formula & space group & system & theory & remark & result & expt. \\
\hline
Ga$_2$MgSe$_4$ & P$\bar{4}$2m & using the MgIn$_2$Se$_4$ cell parameters & LDA & doubtful & hole eff. mass (directional harmonic avg.) 0.404 m₀ & - \\
Pt$_2$Se$_7$TeV$_2$ & P3m1 & in the ferromagnetic phase & LDA & doubtful: it includes the strain energy of another functional's geometry & E$_f$ -0.44 eV atom⁻¹ & - \\
Cu$_3$Pt & Pm$\bar{3}$m & - & WC & doubtful & Fermi-surface average of v$_F$ 4.979 10⁵ m/s & - \\
Co3AgSn3 & Cm & - & PBEsol & - & net magnetization 0.14 μB per atom & - \\
ScAgSe2 & P-3m1 & +1.5% biaxial strain in the (10-10) plane & HSE12 & - & calculated minimum direct band gap 2.636 eV & - \\
α-O$_2$Te & - & - & LAK & - & electron band mass 0.98 m₀ & - \\
F$_6$TlV & R$\bar{3}$ & using the TlCrF$_6$ cell parameters & HISS & - & calculated electronic band gap 3.39 eV & - \\
C$_2$H$_6$S$_2$ & P2$_1$2$_1$2$_1$ & - & r2SCAN+D3(BJ)-ATM & - & hole eff. mass (directional harmonic avg.) 3.668 m₀ & - \\
C$_2$H$_7$ClN$_4$O$_5$ & P2$_1$/c & at 4 GPa & TASK & - & calculated minimum direct band gap 5.984 eV & - \\
C$_7$H$_8$S & P2$_1$ & at 2 GPa & DD-r2SCANH & - & calculated minimum direct band gap 6.052 eV & - \\
C$_2$GeNb & P3m1 & - & SevenNet-l3i5 (machine-learned potential) & without LO-TO splitting & maximum zone-center phonon frequency (no LO-TO splitting) 700 1/cm & - \\
CGe$_8$Si & R3m & - & PBEsol & - & E$_f$ 0.27 eV atom⁻¹ & - \\
ZnGaSnAs3 & Imm2 & - & PET-OMAD-S (machine-learned potential) & - & incompressibility 59 GPa & - \\
Bi$_3$KMg$_4$ & P4/mmm & - & r2SCAN+D3(BJ) & - & hole eff. mass (directional harmonic avg.) 0.334 m₀ & - \\
half-Heusler HfNiSn & F$\bar{4}$3m & - & WC & - & calculated electronic band gap 0.39 eV & band gap 0.49 eV (roughly, above 200 K, from the activation of conduction, on a single crystal) \\
CoGe$_3$Pd$_3$Ti$_2$ & Amm2 & - & optB88-vdW & - & net magnetization 0.22 μB per atom & - \\